Computed values

compound & symmetry & system & theory & remark & result & observed \\
\hline
cubic AlGa3Sb4 & P-43m & -3.6% (110) biaxial strain & MACE-MPA-0+D3(BJ) (machine-learned potential) & - & elastic strain energy 25.93 meV atom⁻¹; mean in-plane normal stress in the tension-positive convention -4.060 GPa & - \\
cubic FeAu7 & Im-3m & - & r2SCAN meta-GGA & - & DOS within ~0.2 eV of EF 0.748 states/eV per atom; electron spin polarization in an energy window around EF -54.80 %; maximum local spin moment 3.238 Bohr magnetons & - \\
elemental gallium-I & - & under 2 GPa pressure & DFT (PBE) & - & a 4.518 angstrom; lattice parameter b 7.657 angstrom; c lattice constant 4.520 angstrom; mass density 5.923 g/cc; mean NN distance 2.501 angstrom; shortest Ga–X distance (X in the first shell) 2.501 angstrom & Ga (Cmce): a = 4.521, b = 7.662, c = 4.527 Å (293 K, on the paper's own axes); Ga (Cmce) at ambient pressure: density 5.907 g/cm³ (at STP) \\
W2BSi & P-6m2 & - & revPBE & - & DOS within ~0.2 eV of EF 0.619 states/eV per atom; Fermi-surface average of vF 3.606 10⁵ m/s & - \\
γ-trigermanium tetranitride & - & - & DFT (PBE) & - & softest optical mode frequency at q = 0 (negative if unstable) 142.5 1/cm; mean electronic dielectric constant ε∞ 7.063; zero-frequency electronic refractive index (directional average) 2.658; extraordinary minus ordinary refractive index 0.000 & refractive index 2.4 (Brillouin scattering combined with laser ultrasonics) \\
rhombohedral Sb2Se2Te & R3m & -2% (0001) biaxial strain & HSE06 hybrid DFT & - & calculated direct band gap 0.390 eV & - \\
monoclinic ZrSi3O8 & C2/m & - & rigid-ion Morse (force field) & - & cell volume per atom 9.4 Å3/atom & - \\
hexagonal Ca2Ni12As7 & P-6 & - & DFT (PBE) & - & cell volume per atom 13.9 Å3/atom & - \\
InGaTe2 & I222 & -1.5% biaxial strain in the (001) plane & DFT (PBE) & without LO-TO splitting & highest Γ-point phonon frequency 198 1/cm & - \\
hexagonal Sc5Al3N8 & P-6m2 & - & MACE-MPA-0 (machine-learned potential) & - & Hill-averaged shear modulus GH 74.48 GPa; Young's modulus (Voigt–Reuss–Hill average) 194.9 GPa; isotropic Poisson ratio (VRH) 0.309; polycrystalline longitudinal sound velocity 8.701 km s⁻¹; shear sound speed (polycrystalline) 4.578 km s⁻¹; elastic Debye temperature θD 662.0 K & - \\
tetragonal CeRu2Si2 & I4/mmm & -2% (100) biaxial strain & DFT (PBEsol) & - & c lattice constant 9.410 angstrom; mass density 8.160 g/cc; mean NN distance 2.494 angstrom; shortest Ru–X distance (X in the first shell) 2.348 angstrom; maximum distance from Ru to its first-shell neighbors 2.377 angstrom; strain perpendicular to the (100) plane 1.889 % & unstrained CeRu2Si2 (I4/mmm): a = 4.185, c = 9.794 Å (diffraction) \\
cubic Pt3Ag & Pm-3m & keeping the Pt3Sn lattice & r2SCAN meta-GGA & - & mean NN distance 2.849 angstrom; average Ag-site bond length (12 nearest neighbors) 2.849 angstrom & - \\
Mg3ZnO4 & P4/mmm & -1.5% uniaxial strain along [001] & rigid-ion Morse (force field) & - & elastic strain energy 1.724 meV atom⁻¹; applied uniaxial stress (σ > 0 for tension) -4.024 GPa & - \\
tetragonal Si5C2Ge3 & I-4m2 & - & DFT (PBEsol) & - & cell volume per atom 16.1 Å3/atom & - \\
14H-SiC & P3m1 & -3.6% biaxial strain in the (0001) plane & HSE06@PBE & - & calculated direct band gap 3.896 eV & unstrained SiC (cubic, F-43m): smallest direct gap 6.0 eV (300 K) \\
orthorhombic LiAuO & Fddd & - & r2SCAN meta-GGA & - & directional harmonic mean hole mass ⟨1/mh*⟩⁻¹ 0.331 m_e & - \\
MgTiO3 & Pm-3m & - & DFT (PBEsol) & - & heat of formation -2.63 eV atom⁻¹ & MgTiO3 (R-3): formation enthalpy -1570 kJ/mol, or -3.26 eV/atom (298 K, Kubaschewski's thermochemical tables) \\
monoclinic Sn2Ge3SiN8 & C2 & +1.2% (001) biaxial strain & PBE+D3 & - & average electron effective mass 0.17 m_e & - \\
hexagonal ZrRuC & P-62m & +2.4% (11-20) biaxial strain & DFT (PBEsol) & - & DOS within ~0.2 eV of EF 0.480 states/eV per atom & - \\
TlGaSTe & Fmmm & at 1 GPa & r2SCAN meta-GGA & - & cell volume per atom 25.9 Å3/atom & - \\
monoclinic Co3Sn3Si & Cm & +1% (001) biaxial strain & DFT-LDA & - & DOS within ~0.2 eV of EF 0.603 states/eV per atom; elastic strain energy 1.796 meV atom⁻¹; mean in-plane normal stress in the tension-positive convention 1.658 GPa & - \\
monoclinic CoPdSi2 & P21/m & - & MACE-MPA-0 (machine-learned potential) & - & softest optical mode frequency at q = 0 (negative if unstable) 110.2 1/cm & - \\
rhombohedral GaAlP2 & R3m & under 0.5 GPa pressure & DFT (PBE) & - & cell volume per atom 20.7 Å3/atom & - \\
epsilon-iron monosilicide & P213 & - & MACE-MPA-0 (machine-learned potential) & - & polycrystalline longitudinal sound velocity 7.398 km s⁻¹; shear sound speed (polycrystalline) 4.425 km s⁻¹; elastic Debye temperature θD 660.7 K & Debye temperature 515 K (calorimetric) \\
zinc-blende cadmium(II) telluride & F-43m & under biaxial strain of +3% in the (111) plane, other dimensions fixed & DFT (PBEsol) & - & softest optical mode frequency at q = 0 (negative if unstable) 125.9 1/cm & - \\
tetragonal TaMnP & P4/nmm & keeping the VMnP lattice & DFT (PBE) & - & calculated energy band gap 0.00 eV & - \\
Li2BiNbSe6 & P4/m & - & DFT (PBEsol) & - & DOS within ~0.2 eV of EF 0.354 states/eV per atom & - \\
hexagonal WMoP2I2 & P-6m2 & - & WC & doubtful: it includes the strain energy of another functional's geometry & heat of formation 0.09 eV atom⁻¹ & - \\
tetragonal CaTiB4C4 & P4/m & -3% (001) biaxial strain & DFT-LDA & - & DOS within ~0.2 eV of EF 0.138 states/eV per atom & - \\
B2 PdMn & - & -1.5% (110) biaxial strain & DFT-LDA & - & cell volume per atom 13.4 Å3/atom & unstrained PdMn (Pm-3m): volume 15.63 Å³/atom (diffraction) \\
rhombohedral MgCdSn2O6 & R3 & +1% (0001) biaxial strain & HSE06@PBE & - & calculated direct band gap 3.331 eV & - \\
ilmenite sodium metaniobate & - & - & TPSS & - & calculated direct band gap 4.256 eV & NaNbO3 (Pbcm): smallest direct gap 4.45 eV (295 K, spectroscopic ellipsometry) \\